DFT results

PBEsol run on LaRu2Si2 (I4/mmm) finished: lattice constant a = 4.198 Å, lattice constant c = 9.846 Å, density = 7.601 g/cm³, mean distance to the nearest neighbour = 2.545 Å; vs measured: a = 4.22, c = 9.951 Å (diffraction)
MACE-MPA-0 (machine-learned potential) run on HfTaNbN₃ (I4mm) finished: elastic constant C44 = 73.72 GPa, Poisson's ratio (Hill average) = 0.348, longitudinal speed of sound in a polycrystal = 6.308 km/s, transverse speed of sound in a polycrystal = 3.049 km/s, elastic Debye temperature = 454.6 K
optB88-vdW run on B1 SrS, +2.4% axial strain along [111] at fixed cross-section finished: theoretical smallest direct gap = 3.311 eV; vs measured: unstrained SrS (NaCl structure, Fm-3m): smallest direct gap 4.83 eV (2 K, at X)
PBE run on ZnTe (F4̄3m), at 4.5 gigapascals finished: theoretical band gap = 1.52 eV; vs measured: ZnTe (F-43m) at ambient pressure: band gap 2.2 eV (approximate)
PBEsol run on BaAlGeH (P3m1), under biaxial strain of +1% in the (0001) plane finished: volume = 21.0 Å³/atom; vs measured: unstrained BaAlGeH (P3m1): volume 21.32 Å³/atom (300 K, diffraction)
PBEsol run on AlB2-type VB₂ finished: density of states within about 0.4 eV of the Fermi level = 0.377 states/eV per atom, shear modulus (Hill average) = 258.3 GPa, Young's modulus (Hill average) = 602.0 GPa, elastic constant C11 = 713.7 GPa, elastic constant C12 = 123.3 GPa, elastic constant C13 = 132.8 GPa; vs measured: Young's modulus 510 GPa
PET-OMAD-S (machine-learned potential) run on ScAlN₂ (P4/mmm) finished: elastic constant C44 = 184.3 GPa, Poisson's ratio (Hill average) = 0.172, longitudinal speed of sound in a polycrystal = 10.24 km/s, transverse speed of sound in a polycrystal = 6.442 km/s, elastic Debye temperature = 982.8 K
PBEsol run on cubic SrF₂ (Fm3̄m), under biaxial strain of -1.6% in the (001) plane (remark: without LO-TO splitting) finished: top optical phonon = 300 cm-1; vs measured: unstrained SrF2 (fluorite, Fm-3m): highest zone-centre phonon 383 cm⁻¹ (300 K)
PET-MAD-S 1.6 (machine-learned potential) run on AlIn (P4/mmm) (remark: doubtful: it relaxed to a cell whose proportions differ from the given one's by over 8%) finished: energy of mixing from In and Al in the I4/mmm structure = 190.7 meV/atom
PET-OMat-S (machine-learned potential) run on fluorite-type SiO2 (Fm-3m) finished: energy relative to the rutile structure = 1071 meV/atom
PBEsol run on RbYS2 (R-3m), +0.8% biaxial strain in the (0001) plane finished: bulk modulus = 45 GPa
r2SCAN run on HfTaVC₂ (R3m) finished: energy of formation = -0.69 eV/atom